DFT results

[DFT-PBEsol] cubic platinum (Fm3̄m, no. 225): average volume per atom = 15.0 Å3/atom [expt.: volume 15.08 Å³/atom (diffraction)]
[DFT-PBEsol] cubic ordered Hf₀.₂₅Zr₀.₇₅N (Pm3̄m, no. 221): average volume per atom = 11.7 Å3/atom
[DFT-PBEsol] hexagonal InGaO₃, +1.6% uniaxial strain along [0001]: a = 3.313 angstrom, c lattice constant = 12.26 angstrom, ρ_calc = 6.628 g/cm^3, average nearest-neighbor distance = 1.999 angstrom, minimum first-shell distance around Ga = 1.913 angstrom, longest Ga–neighbour distance in the first coordination sphere = 1.986 angstrom [expt.: unstrained InGaO3 (P63/mmc): a = 3.31, c = 12.039 Å (database record of J. Inorg. Nucl. Chem. 30)]
[DFT-PBEsol] GeP3 (R-3m), on the lattice of SnP3: DOS within ~0.2 eV of E_F = 0.249 states/eV per atom